Calculated properties

DFT-r2SCAN predicts that yttrium tungsten oxide (YWO4) (Cmmm, #65) (-2% biaxial strain in the (001) plane) has a longest O bond length in the first coordination shell of 2.346 Å and an out-of-plane strain normal to (001) of 1.534 %.

PET-OMat-S (machine-learned potential) predicts that magnesium mercury zinc telluride (Mg2Hg2ZnTe5) (R3m, #160) has a min. optical phonon freq. at Γ (imag. as negative) of 16.24 cm-1, an average lattice thermal conductivity at 300 K of 1.663 W m⁻¹ K⁻¹, a phonon thermal conductivity perpendicular to the c-axis at 300 K of 1.913 W m⁻¹ K⁻¹, a c-axis phonon thermal conductivity κ_ph at T = 300 K of 1.162 W m⁻¹ K⁻¹ and an isotropic average of the lattice thermal conductivity tensor at 300 K in the absence of isotopic disorder of 1.677 W m⁻¹ K⁻¹.

DFT (LDA) predicts that W2Ti2Ge3Si5 (P4mm, #99) has an electronic density of states near the Fermi level (within about 0.4 eV) of 0.343 states/eV per atom.

DFT-r2SCAN predicts that magnesium tungsten oxide (MgWO4) (C2/c, #15) has a CBM effective mass of 2.11 m_0.

BLYP gives aluminum niobium oxide (AlNbO4) (P2/c, #13) (remark: doubtful) a directionally averaged hole effective mass (harmonic mean) of 1.436 m_0.

DFT-r2SCAN predicts that Mg2LaAg intermetallic (F-43m, #216) has an electronic density of states near the Fermi level (within about 0.2 eV) of 0.519 states/eV per atom, an average electron speed at the Fermi level of 3.584 10⁵ m/s and a ρ_0λ averaged over transport directions of 35.55 10⁻¹⁶ Ω m².

DFT-HSE06 gives sodium manganese selenide (NaMnSe2) (I-4m2, #119) (remark: doubtful: it relaxed to a cell whose proportions differ from the given one's by over 8%) an average volume per atom of 24 Å³/atom.

vdW-DF-C09 gives PdNi5 (Cmmm) an electronic density of states near the Fermi level (within about 0.2 eV) of 1.679 states/eV per atom, a degree of spin polarisation around E_F of -80.44 % and a largest atomic spin magnetic moment of 0.677 μ_B.

revPBE0 gives KScMnCl6 (P312) a magnetic moment of 0.6 μ_B/atom.

DFT-PBEsol gives SrMoO4 (C2/c) (remark: doubtful: it relaxed to a cell whose proportions differ from the given one's by over 8%; without LO-TO splitting) a highest phonon wavenumber at q = 0 (without LO–TO splitting) of 869 cm-1. When SrMoO4 (I41/a) is measured, the highest zone-centre phonon is 888 cm⁻¹ (spontaneous Raman).

SevenNet-0+D3(BJ) (machine-learned potential) predicts that barium hafnium nitride (BaHfN2) (I-42d, #122) has an elastic tensor component C44 of 36.96 GPa, a Poisson's ratio ν_H in the Hill approximation of 0.366, a polycrystalline longitudinal sound velocity of 3.789 km/s, a transverse elastic wave velocity in the polycrystal of 1.742 km/s and a Debye temperature from elastic constants of 217.8 K.

PET-OMat-S (machine-learned potential) gives Ge4Si3C (Pm, #6) (-2.4% biaxial strain in the (100) plane) (remark: without LO-TO splitting) a highest phonon wavenumber at q = 0 (without LO–TO splitting) of 581 cm-1.